DFT results

Calculations on CsCl-type RuTi (-2.4% uniaxial deformation along [110]) with PW91 yield a density of states within about 0.2 eV of the Fermi energy of 0.264 states/eV per atom, a mean Fermi velocity ⟨v_F⟩ of 7.003 10⁵ m/s, a ΔE vs. the undeformed cell of 7.063 meV per atom and a stress along the uniaxial loading direction (positive for tension) of -6.047 GPa.
Calculations on GePbV6 [P-6m2, hexagonal] with DFT (PBE) yield a density of states within about 0.2 eV of the Fermi energy of 1.244 states/eV per atom.
Calculations on SSeZr2 [Imm2, orthorhombic] with DFT (r2SCAN) yield a density of states within about 0.2 eV of the Fermi energy of 0.082 states/eV per atom.
Calculations on Cu3Ni2 [C2/m, monoclinic] (+1.5% biaxial (100) strain at constant perpendicular cell length) with DFT (PBEsol) (remark: doubtful) yield a density of states within about 0.2 eV of the Fermi energy of 0.744 states/eV per atom and a ΔE vs. the undeformed cell of 6.104 meV per atom.
With DFT (PBEsol), we obtain for PdSnSb2 [R3m] (on the lattice of NiSnSb2) a density of states within about 0.2 eV of the Fermi energy of 0.478 states/eV per atom and a mean Fermi velocity ⟨v_F⟩ of 7.205 10⁵ m/s.
Calculations on PbSi3C2Ge2 [P3m1] with DFT (PBE) yield a density of states within about 0.2 eV of the Fermi energy of 0.164 states/eV per atom.
Calculations on FeCo4 [I4/mmm] (+2% uniaxial strain along [100]) with DFT (PBE) yield a density of states within about 0.2 eV of the Fermi energy of 0.931 states/eV per atom, a spin polarization around the Fermi energy of -65.34 % and a largest atomic spin magnetic moment of 2.549 μ_B.
Calculations on AlPt [R-3m, rhombohedral] with DFT (PBEsol) yield a density of states within about 0.2 eV of the Fermi energy of 0.265 states/eV per atom and a mean Fermi velocity ⟨v_F⟩ of 9.828 10⁵ m/s.
With r2SCAN+rVV10, we obtain for Sb2Te [P4/nmm, tetragonal] a density of states within about 0.2 eV of the Fermi energy of 0.449 states/eV per atom.
Calculations on Li7Mg [P-6m2, hexagonal] with DFT (r2SCAN) yield a density of states within about 0.2 eV of the Fermi energy of 0.459 states/eV per atom.
With DFT (PBE), we obtain for ReSSe [R3m, rhombohedral] a density of states within about 0.2 eV of the Fermi energy of 0.676 states/eV per atom and a mean Fermi velocity ⟨v_F⟩ of 3.598 10⁵ m/s.
As measured, Br3Fe (R-3) has an ordered moment of 4.9 μB (single crystal, for Fe, 4.8 K, single-crystal neutron diffraction). With rev-vdW-DF2, we obtain for Br3Fe [R-3, rhombohedral] (remark: not the ground state) a density of states within about 0.2 eV of the Fermi energy of 0.748 states/eV per atom, a spin polarization around the Fermi energy of -5.62 % and a largest atomic spin magnetic moment of 3.694 μ_B.
With PBE+D3(BJ), we obtain for TaSbI [P3m1] a density of states within about 0.2 eV of the Fermi energy of 0.717 states/eV per atom and a mean Fermi velocity ⟨v_F⟩ of 4.186 10⁵ m/s.
Calculations on CPbSiSn [P3m1, trigonal] with rev-vdW-DF2 yield a density of states within about 0.2 eV of the Fermi energy of 0.302 states/eV per atom.
With revPBE, we obtain for CoFe4 [I4/mmm, tetragonal] a density of states within about 0.2 eV of the Fermi energy of 1.081 states/eV per atom, a spin polarization around the Fermi energy of -52.96 % and a largest atomic spin magnetic moment of 2.510 μ_B.
With DFT (PBE), we obtain for TaV2 Laves phase [Fd-3m, cubic] (+1.5% uniaxial deformation along [001]) (remark: doubtful: the average over energy may be far from the value at the Fermi level itself, and can even change the other way) a density of states within about 0.2 eV of the Fermi energy of 1.353 states/eV per atom.